First-principles data

crystal & symmetry & case & experiment & functional & remark & result \\
\hline
TiFeO3 & R3c & - & TiFeO3 (R-3): volume 10.53 Å³/atom (diffraction) & r²SCAN & - & V/N 10.3 Å³ per atom \\
barium silver gallium selenide BaAg₂GaSe₄ & I4̄2m & - & - & HSE06 & - & lowest q = 0 optical phonon frequency ν_opt (minus sign if imaginary) 20.43 cm^-1 \\
scandium manganese titanium silicide ScMnTiSi₂ & C2/m & - & - & r²SCAN & - & mean Mn-site bond distance (CN = 4) 2.287 Å \\
intermetallic Ta₂Cr₃ & I4/mmm & at the lattice parameters of V₂Cr₃ & - & r²SCAN & - & mean nearest-neighbour distance 2.453 Å; mean Ta-site bond distance (CN = 14) 2.670 Å \\
C₁₀H₈N₂S₂ & P2₁/c & - & volume 10.94 Å³/atom (153 K, diffraction) & rVV10 & - & V/N 10.5 Å³ per atom \\
potassium praseodymium sulfide KPrS₂ & R3̄m & +1.6% biaxial strain parallel to (0001), zero out-of-plane strain & - & PBEsol & - & spin polarisation in the vicinity of the Fermi level 100 %; highest spin moment of any atom 1.913 μ_B \\
MgCd5ZnTe7 & R3m & - & - & optPBE-vdW & - & hole effective mass (harmonic mean over directions) 0.200 m_0 \\
rocksalt strontium oxide & - & +3% biaxial strain parallel to (110) & unstrained SrO (Fm-3m): volume 17.01 Å³/atom (diffraction) & SCAN & - & V/N 17.9 Å³ per atom \\
palladium nickel platinum silicide PdNiPtSi₂ & Pmc2₁ & +2.4% biaxial strain parallel to (100) & - & HSE06 & - & density of electronic states g(E) within roughly 0.2 eV on either side of the Fermi level 0.115 states/eV per atom; energy relative to the unstrained structure 10.31 meV per atom; avg. in-plane stress (+ = tension) 4.933 GPa \\
ordered In₀.₈Ga₀.₂N & I4/m & -1.6% axial strain in the [100] direction & - & r²SCAN & - & energy relative to the unstrained structure 2.484 meV per atom; σ_uniaxial (tensile > 0) -4.044 GPa \\
Y2TiIr3 & P4/mmm & - & - & PET-MAD-S 1.6 (machine-learned potential) & without LO-TO splitting & highest phonon wavenumber at q = 0 (without LO–TO splitting) 281 cm^-1 \\
intermetallic ErHf₂Ga₄ & I4/mmm & - & - & MS-B86bl & doubtful & density of electronic states g(E) within roughly 0.2 eV on either side of the Fermi level 1.158 states/eV per atom; spin polarisation in the vicinity of the Fermi level -42.24 % \\
intermetallic Sc₃Pd₂In₄ & P6̄ & - & - & rMS-RPBEl & - & V/N 20.6 Å³ per atom \\
Au₂HPSe₄ & P1 & - & - & r²SCAN & doubtful & electron effective mass m* 0.99 m_0 \\
K₂Sb₂SSe₃ & P1 & at a pressure of 6 GPa & - & HSE06 & - & maximum first-shell Sb–neighbour separation r_max 2.823 Å; volumetric strain -24.98 % \\
intermetallic Sc₃Cu₄ & I4/mmm & - & - & HSE06 & - & net magnetization 0.14 μB per atom \\
Cu7In & Fm-3m & - & - & PET-OMat-S (machine-learned potential) & - & aggregate compressional wave velocity VP 4.445 km/s; polycrystalline shear wave velocity 2.130 km/s; elastic-constant Debye temperature TD 302.5 K \\
yttrium aluminum tantalum oxide YAlTa₂O₈ & P2 & - & - & SevenNet-0 (machine-learned potential) & without LO-TO splitting & highest phonon wavenumber at q = 0 (without LO–TO splitting) 796 cm^-1 \\
HgZn₇S₇Se & P3m1 & - & - & r²SCAN & - & V/N 20.6 Å³ per atom \\
intermetallic TiAgZn₂ & Fm3̄m & - & - & MS2 & - & density of electronic states g(E) within roughly 0.2 eV on either side of the Fermi level 0.590 states/eV per atom; mean magnitude of the group velocity on the Fermi surface 3.559 10⁵ m/s \\
C₃H₅N₃O₈ & Cmc2₁ & at a pressure of 8 GPa & - & LDA & doubtful & electron effective mass m* 6.46 m_0 \\
Ti₃Ir₂NiIn₂Si & Ama2 & - & - & r²SCAN & - & enthalpy of formation -0.64 eV per atom \\
wurtzite-derived Zn₂PN₃ & - & -1.2% axial strain in the [100] direction & - & PBEsol & - & calculated direct band gap 3.327 eV \\
anti-K2NiF4-type Ca₄Bi₂O & - & shear strain of +1.2% between the [001] and [100] directions & - & HLE16 & - & electron effective mass m* 0.30 m_0 \\